GeMg<sub>2</sub>N<sub>4</sub>Si [Pc], Bi on the Si site (Bi<sub>Si</sub>), 1 in 4; PBEsol+D3(BJ); theoretical maximum bandgap in the neighbourhood of the Fermi energy 1.364 eV; theoretical HOMO-LUMO gap 0.091 eV
MgO [Fm-3m], neutral He interstitial defect (He<sub>i</sub>), 32-atom cell; r2SCAN+rVV10; theoretical maximum bandgap in the neighbourhood of the Fermi energy 5.937 eV; theoretical HOMO-LUMO gap 5.937 eV [lab value: undoped MgO (rock salt, Fm-3m): band gap 7.7 eV]
wurtzite CdS, Au on the Cd site (Au<sub>Cd</sub>), under -0.8% of biaxial strain in the (0001) plane, 1 in 18; PBE; theoretical maximum bandgap in the neighbourhood of the Fermi energy 0.698 eV; theoretical HOMO-LUMO gap 0.000 eV [lab value: undoped CdS (hexagonal, P63mc): band gap 2.42 eV]
HfTiZr2Si4O16 [C2]; PBE; theoretical maximum bandgap in the neighbourhood of the Fermi energy 2.429 eV; theoretical HOMO-LUMO gap 2.429 eV
F<sub>2</sub>HLi [R-3m], neutral vacant F site (Vac<sub>F</sub>), under -2% of biaxial strain in the (0001) plane (on the ordered crystal's own axes), 32-atom cell; r2SCAN+D3(BJ) (remark: doubtful); theoretical maximum bandgap in the neighbourhood of the Fermi energy 3.228 eV
N<sub>8</sub>PbSi<sub>5</sub> [R-3m], C on the N site (C<sub>N</sub>) (next to 1 Pb and 3 Si), 1 in 16; LDA; theoretical maximum bandgap in the neighbourhood of the Fermi energy 0.492 eV; theoretical HOMO-LUMO gap 0.000 eV
MoNa<sub>2</sub>O<sub>4</sub> [I4<sub>1</sub>/amd], W on the Mo site (W<sub>Mo</sub>), 1 in 4; B3LYP; theoretical maximum bandgap in the neighbourhood of the Fermi energy 6.267 eV; theoretical HOMO-LUMO gap 6.267 eV [lab value: undoped MoNa2O4 (Fd-3m): optical gap 4.57 eV (absorption edge from [F(R)hv]^2 plot, UV-Vis diffuse reflectance)]
HfZrGe2O8 [I-4], neutral Zr-on-Ge antisite (site 2 of 2), 24-atom cell; r²SCAN; theoretical maximum bandgap in the neighbourhood of the Fermi energy 4.764 eV; theoretical HOMO-LUMO gap 4.764 eV
PbHgS2 [R3m], As substituting for S (3-fold site), 12.5% As; r2SCAN+rVV10; theoretical maximum bandgap in the neighbourhood of the Fermi energy 0.554 eV; theoretical HOMO-LUMO gap 0.000 eV
Ga<sub>3</sub>InO<sub>6</sub> [Cm], P on the O site (P<sub>O</sub>) (site 6 of 6), 1 in 18; PBEsol+D3(BJ); theoretical maximum bandgap in the neighbourhood of the Fermi energy 0.587 eV; theoretical HOMO-LUMO gap 0.587 eV [lab value: (In0.25Ga0.75)2O3 (alloy): band gap 4.55 eV (PLD film)]
PbSiC2 [P3m1], neutral Si vacancy (site 2 of 3), 36-atom cell; PBE0; theoretical maximum bandgap in the neighbourhood of the Fermi energy 0.421 eV; theoretical HOMO-LUMO gap 0.000 eV; total spin magnetic moment of the cell 0.000 Bohr magnetons; highest spin moment of any atom 0.006 Bohr magnetons
Au<sub>3</sub>S<sub>2</sub>TaTe<sub>2</sub> [Cmm2], Bi on the Te site (Bi<sub>Te</sub>), under -0.8% of biaxial strain in the (010) plane (on the ordered crystal's own axes), 12.5% Bi; PBEsol; theoretical maximum bandgap in the neighbourhood of the Fermi energy 0.872 eV; theoretical HOMO-LUMO gap 0.000 eV
BaNa<sub>2</sub>S<sub>2</sub> [P-3m1], neutral S self-interstitial (S<sub>i</sub>), 30-atom cell; HSE06@PBE; theoretical maximum bandgap in the neighbourhood of the Fermi energy 3.584 eV; theoretical HOMO-LUMO gap 3.584 eV
In2GaAl3N6 [Cm]; PBE+D3(BJ); theoretical maximum bandgap in the neighbourhood of the Fermi energy 1.504 eV; theoretical HOMO-LUMO gap 1.504 eV
Pb2HfTiO6 [Pmm2], La substituting for Hf, 1 in 4; PBE; theoretical maximum bandgap in the neighbourhood of the Fermi energy 2.349 eV; theoretical HOMO-LUMO gap 0.000 eV
AlInN<sub>2</sub> [P3m1]; PBEsol; theoretical maximum bandgap in the neighbourhood of the Fermi energy 0.631 eV; theoretical HOMO-LUMO gap 0.631 eV [lab value: Al0.5In0.5N (alloy, wurtzite, P63mc): optical gap 2.56 eV (film, sputtered on sapphire, degenerate n-type 10^20-10^21 cm-3, Burstein-Moss shifted)]
MoS<sub>8</sub>W<sub>3</sub> [P-6m2], Sb on the S site (Sb<sub>S</sub>) (site 2 of 4), 1 in 24; HSE06; theoretical maximum bandgap in the neighbourhood of the Fermi energy 1.034 eV; theoretical HOMO-LUMO gap 0.000 eV; total spin magnetic moment of the cell 0.952 Bohr magnetons; highest spin moment of any atom 0.113 Bohr magnetons [lab value: Mo0.25W0.75S2 (alloy, P63/mmc): band gap 2.27 eV (1 layer, 300 K, scanning tunnelling spectroscopy)]
Al<sub>2</sub>MgS<sub>2</sub>Se<sub>2</sub> [I4<sub>1</sub>md]; PBE; theoretical maximum bandgap in the neighbourhood of the Fermi energy 1.849 eV; theoretical HOMO-LUMO gap 1.849 eV
HfO<sub>8</sub>Ti<sub>3</sub> [Cm], N on the O site (N<sub>O</sub>) (site 2 of 8), 6.25% N; HSE06+D3(BJ) (remark: doubtful); theoretical maximum bandgap in the neighbourhood of the Fermi energy 2.224 eV
C<sub>5</sub>Pb<sub>2</sub>Si<sub>3</sub> [C2], neutral Pb self-interstitial (Pb<sub>i</sub>), 30-atom cell; AM05; theoretical maximum bandgap in the neighbourhood of the Fermi energy 0.206 eV; theoretical HOMO-LUMO gap 0.206 eV
MgCdZn4O5Cl [P1], far pair; LDA; theoretical maximum bandgap in the neighbourhood of the Fermi energy 0.745 eV; theoretical HOMO-LUMO gap 0.000 eV
Al<sub>2</sub>Ge<sub>2</sub>KO<sub>8</sub>Rb [P3]; HSE06; theoretical maximum bandgap in the neighbourhood of the Fermi energy 5.552 eV; theoretical HOMO-LUMO gap 5.552 eV
W2MoS5Se, neutral S-on-W antisite (next to 5 S and 1 Se) in a sheet, 27-atom cell; r²SCAN; theoretical maximum bandgap in the neighbourhood of the Fermi energy 0.424 eV; theoretical HOMO-LUMO gap 0.424 eV
stannite-type CuGaS<sub>4</sub>Zn<sub>2</sub>; r2SCAN+rVV10; theoretical maximum bandgap in the neighbourhood of the Fermi energy 1.777 eV; theoretical HOMO-LUMO gap 1.777 eV